Within GGA-PBEsol, L12 TiPd3 is found to have a mean atomic volume of 14.5 Å³ per atom. As measured, it has a volume of 13.94 Å³/atom (diffraction). Within HSE, cubic NbRh2Cu [Fm-3m] is found to have a wavenumber of the lowest-lying optical phonon at the Brillouin zone centre (negative if imaginary) of 180.4 1/cm.